formula  symmetry  case  method  remark  electron affinity χ [eV]  experiment
InGa2Al2As5  Cm  (010) surface, 4.1 Å film  PBE  -  3.62  -
MgPb4SnS6  P2/m  (110) surface, film 10.8 angstroms in thickness  PBEsol  -  4.07  -
β-platinum(II) iodide  -  (001) surface, film 6.8 angstroms in thickness  PBEsol  -  5.17  -
CuPt-ordered GaP0.5As0.5  R3m  (11-20) surface, film 5.9 angstroms in thickness  PBEsol+D3(BJ)  -  4.88  -
boron arsenide (BAs)  Fmm2  2D sheet, 2L  rVV10  doubtful: the cell's symmetry or starting geometry may have kept it from a lower structure  4.36  -
3C-silicon carbide  F-43m  (110) surface, film thickness: 6.2 Å, termination: H  PBEsol  -  2.82  -
germania (GeO2)  C2221  (110) surface, film 13.2 angstroms in thickness  PBE  -  6.16  -
indium nitride (InN)  -  (10-10) slab, ≈12 Å thick, In → Al substitution at the outermost In sites  LDA  -  5.04  -
Pt4O4SeS3  P3m1  2D sheet, 1 layer thick  LDA  doubtful  4.55  -
ordered Hf0.5Ti0.5O2  I-4m2  (100) surface, film 3.9 angstroms in thickness  PBE  -  3.59  -
BiSbS3  -  2D sheet  LDA  -  5.60  -
ordered KCl0.6Br0.4  C2/m  (100) surface, film 19.9 angstroms in thickness  r2SCAN  -  2.14  -
ordered Cd0.5Zn0.5Se  Cm  (010) surface, film 10.3 angstroms in thickness  PBEsol  -  4.16  -
CaCd2As2  P-3m1  (11-20) surface, film 4.5 angstroms in thickness  HSE06@PBE  -  3.48  -
zinc-blende ZnS  -  (110) surface, film 15.2 angstroms in thickness  HSE06  -  3.15  electron affinity 3.8 eV ((110) face, photoemission ionisation energy minus band gap)
titanium dioxide (TiO2)  Pnma  (001) surface, film 18.0 angstroms in thickness  PBEsol  -  3.98  TiO2 (phase not stated): electron affinity 4 eV
LiGe2N3  Cmc21  (110) surface, film 4.8 angstroms in thickness  PBEsol  -  3.29  -
GeSi2C2Sn  P3m1  (11-20) surface, film 3.5 angstroms in thickness  PBEsol  -  4.17  -
NiTiCl6  R3  sheet, 2 layers  PBE+D3(BJ)  -  5.62  -
InGa2N3  Imm2  (010) surface, film 5.0 angstroms in thickness  PBE  -  4.78  -
CdAs  -  (010) slab, ≈8 Å thick, As → Sb substitution at the outermost As sites  PBEsol  -  3.94  -
Ge2Sn  P-3m1  (11-20) surface, 6.4 Å film, hydrogen-capped  PBE  -  3.80  -
lithium fluoride (LiF)  Fm-3m  (001) surface, film 16.0 angstroms in thickness  PBE+D3(BJ)  -  0.80  LiF (Fm-3m): electron affinity 1 eV (nanostructure, 15 nm nanocrystalline film on Si(001), not epitaxial, (e)
CaCd2P2  P-3m1  (11-20) surface, 8.5 Å film  LAK  -  3.38  -
tellurium (Te)  P3121  (0001) surface, film 6.0 angstroms in thickness  SCAN  -  5.25  Te (P3121): electron affinity 4.6 eV
Ga2TeSe  R3m  sheet, 1 layer  HSE06@PBE  doubtful  3.88  -
ordered Zr0.5Ti0.5O2  C2/m  (100) surface, film 15.2 angstroms in thickness  PBE+U  -  3.40  -
HfSiC2  -  (11-20) film, about 10 Å thick (on the ordered crystal's own axes), with Ti for the outermost Hf  r2SCAN  -  3.41  -
MoSeTe  P63mc  2D sheet, 2L  rev-vdW-DF2  doubtful  4.96  -
BN  F-43m  (110) surface, 9.0 Å film  PBEsol  -  4.49  BN (cubic, F-43m): electron affinity -0.3 eV
Na2Ag3Cl5  C2/m  (010) surface, 7.9 Å film  PBEsol  -  3.36  -
NaAuTe  P63/mmc  (11-20) surface, film 9.4 angstroms in thickness  LDA  -  3.51  -